Benchmark for ZnBr2·2H2O (Immm)

### Formation energy
| source | value | notes |
|---|---|---|
| r²SCAN+rVV10 | -1.048 eV/atom | calculated |
| lab | -923.9 kJ/mol for ZnBr2(H2O)2, or -1.064 eV/atom | formation enthalpy, 298 K |

### Volume
| source | value | notes |
|---|---|---|
| r²SCAN+rVV10 | 15.08 Å³/atom | calculated |
| lab | 15.95 Å³/atom | diffraction |